Simulation summary

Task: estimate the HSEsol result for cubic SrTiO3 (Pm-3m).
Answer: calculated minimum direct band gap 3.654 eV
As measured, SrTiO3 (Pm-3m) has a smallest direct gap of 3.75 eV (perovskite, ellipsometry).

Q: What does HSE06@PBE give for ordered In0.5Ga0.5AlO3 (R3, rhombohedral)?
A: The calculated minimum direct band gap is 5.116 eV.

Q: What does GW (G0W0@PBE) give for 3R-MoSSe (R3m, rhombohedral) (-3% biaxial strain in the (0001) plane, other dimensions held)?
A: The calculated minimum direct band gap is 2.161 eV.

Task: estimate the DFT (LDA) result for K2NaInAs2 (Ibam).
Answer: calculated minimum direct band gap 0.405 eV

Q: What does DFT (PBEsol) give for LiFeN (P63mc) (+1.5% uniaxial strain along [0001]) (remark: doubtful: the gap is so narrow that the bands may be crossed or inverted)?
A: The calculated minimum direct band gap is 0.528 eV.

Task: estimate the DFT (PBE) result for HfSi2O6 (C222, orthorhombic) (+2% uniaxial strain along [010]).
Answer: calculated minimum direct band gap 5.114 eV

Q: What does PBE0 give for ordered Si0.375Ge0.625 (Cm, monoclinic)?
A: The calculated minimum direct band gap is 1.508 eV.

Task: estimate the HSE06@PBE result for barium fluoride (Pnma, orthorhombic) (on the lattice of PbF2).
Answer: calculated minimum direct band gap 9.367 eV
Experiment gives unstrained BaF2 (fluorite, Fm-3m) a smallest direct gap of 11.0 eV (single crystal, Γ15-Γ1 interband transition, above exciton peak, reflection spectra).

Task: estimate the HSE06@PBE result for ordered Hf0.5Zr0.5O2 (P-4m2, tetragonal) (-1% biaxial strain in the (001) plane).
Answer: calculated minimum direct band gap 6.478 eV

Task: estimate the HSE06@PBE result for KTlI2 (P4/mmm, tetragonal).
Answer: calculated minimum direct band gap 3.657 eV

Q: What does DFT (PBE) give for a two-dimensional crystal of ordered Sn0.75Ge0.25S0.25Se1.75 (-1% biaxial strain in its plane)?
A: The calculated minimum direct band gap is 0.532 eV.

Q: What does PBE0@PBE give for h-boron nitride (P63/mmc, hexagonal) (-0.75% uniaxial strain along [1-100])?
A: The calculated minimum direct band gap is 5.609 eV.
Measurements on BN (hexagonal (h-BN), P63/mmc) find a smallest direct gap of 6.4 eV (film, 300 K, photocurrent spectroscopy).

Q: What does HSE06@PBE give for ordered KTa0.5Nb0.5O3 (Pm, monoclinic) (-2.25% biaxial strain in the (001) plane)?
A: The calculated minimum direct band gap is 4.469 eV.

Q: What does HSE06@PBE give for ordered In0.5Al1.5S3 (Cm, monoclinic)?
A: The calculated minimum direct band gap is 2.424 eV.

Task: estimate the PBE+D3(BJ) result for ordered CdS0.5Se0.5 (R3m, rhombohedral) (+1% biaxial strain in the (0001) plane).
Answer: calculated minimum direct band gap 0.699 eV

Task: estimate the DFT (PBE) result for CsTlP2S6 (Imm2, orthorhombic) (+1.2% biaxial strain in the (100) plane).
Answer: calculated minimum direct band gap 1.730 eV

Q: What does HSE06@PBE give for Mg4InNbO8 (I-4, tetragonal)?
A: The calculated minimum direct band gap is 4.254 eV.

Task: estimate the HSEsol result for GeSi2O6 (C222).
Answer: calculated minimum direct band gap 6.638 eV

Q: What does DFT (r2SCAN) give for ordered CdSe0.25S0.75 (Pm-3m, cubic)?
A: The calculated minimum direct band gap is 1.288 eV.

Task: estimate the mBJ result for Y3Ga4N7 (C2/m, monoclinic).
Answer: calculated minimum direct band gap 2.702 eV

Task: estimate the hybrid DFT (HSE06) result for Hf2N2O (P-3m1, trigonal).
Answer: calculated minimum direct band gap 3.111 eV

Q: What does HSE03 give for NaSr2LaTi4O12 (P-42m) (+1.6% biaxial strain in the (001) plane)?
A: The calculated minimum direct band gap is 3.012 eV.

Q: What does DFT (LDA) give for Na3Li3Bi2 (P3m1) (remark: doubtful: the gap is so narrow that the bands may be crossed or inverted)?
A: The calculated minimum direct band gap is 0.083 eV.

Q: What does hybrid DFT (HSE06) give for ordered LiCl0.75Br0.25 (R-3m, rhombohedral) (at 8 GPa)?
A: The calculated minimum direct band gap is 6.802 eV.